When TiSnSi2O8 (Pm) is calculated with SevenNet-0 (machine-learned potential), the ΔEf is -2.41 eV per atom.
When the vanadium niobium oxide VNbO5 (Pmc21, #26) is calculated with optB86b-vdW+U (remark: doubtful), the mh* (harmonic average over directions) is 3.579 m0.
We ran GGA-PBEsol on cubic double perovskite Sr2ScTaO6 and found that its density ρ is 6.265 g/cm^3, its ⟨dNN⟩ is 2.161 Å, its lattice parameter along the a axis is 8.078 Å and its average bond length from Sr to its 12 closest atoms is 2.856 Å.
When the (11-20) facet of IrCu intermetallic (P-6m2, #187) (film thickness 6.6 Å) is calculated with GGA-PBEsol, the vacuum work function is 4.83 eV.
When the (100) facet of Ni2GaBi intermetallic (Pmn21, #31) (film thickness 4.0 Å) is calculated with DFT-LDA (remark: doubtful: the k-mesh, or the interpolation on it, may be too coarse), the electronic density of states near the Fermi level (within about 0.2 eV) is 0.774 states/eV per atom.
When the (010) facet of PdAuSn8 intermetallic (C222, #21) (film thickness 17.3 Å) is calculated with GGA-PBEsol, the ⟨dNN⟩ is 2.776 Å, the separation of the film's two opposite outermost atomic planes is 14.26 Å and the closest atom–atom distance is 2.733 Å.
When Cu4Al (R-3m) is calculated with GGA-PBE, the calculated band-gap energy is 0.00 eV.
We ran GGA-PBE on the (001) facet of rock salt lead(II) sulfide (film thickness 18.1 Å) and found that its calculated band-gap energy is 1.14 eV. Measurements on bulk PbS (Fm-3m) find a band gap of 0.41 eV (bulk).
We ran Buckingham (force field) on titania(B) (C2/m, #12) and found that its atomic volume is 11.9 Å^3/atom. In the lab, TiO2 (P42/mnm) shows a volume of 10.41 Å³/atom (diffraction).
When a neutral Al vacancy in zinc-blende AlAs (F-43m) (54-atom cell) is calculated with DFT-LDA (remark: doubtful: the moment doesn't fit the electron count, so bands are partly filled on this k-mesh), the net spin magnetic moment per cell is 1.248 μ_B and the maximum spin magnetic moment on a single atom is 0.105 μ_B.
When the (100) facet of strontium tin nitride SrSnN2 (P4/nmm, #129) (film thickness 8.0 Å) is calculated with GGA-PBE, the calculated direct band gap is 0.258 eV.
We ran GGA-PBEsol on an aluminum-on-zinc substitution (Al_{Zn}) (next to 5 Pt and 1 Zn) in platinum zinc germanide Pt3Zn3Ge2 (Pm, #6) (substituted fraction x = 1/12) and found that its substitutional energy is -0.88 eV.
When a neutral silver-on-arsenic antisite (Ag_{As}) in barium silver arsenide BaAg2As2 (I4/mmm, #139) (25-atom simulation cell) is calculated with GGA-PBE, the electronic density of states near the Fermi level (within about 0.4 eV) is 0.295 states/eV per atom.
We ran GGA-PBEsol on ordered Hf0.25Zr0.25Ti0.5Si2 (C222, #21) and found that its lattice parameter along the a axis is 4.908 Å, its cell length b is 8.713 Å and its unit-cell parameter c is 8.397 Å.
We ran SevenNet-l3i5 (machine-learned potential) on Hf2Sn2S5O3 (Cm) and found that its ΔEf is -1.40 eV per atom.
When tin(II) sulfide (Pnma, #62) is calculated with GGA-PBE, the ΔEf is -0.49 eV per atom. In experiments on SnS (Pnma), the formation enthalpy is -100 kJ/mol, or -0.518 eV/atom (298 K).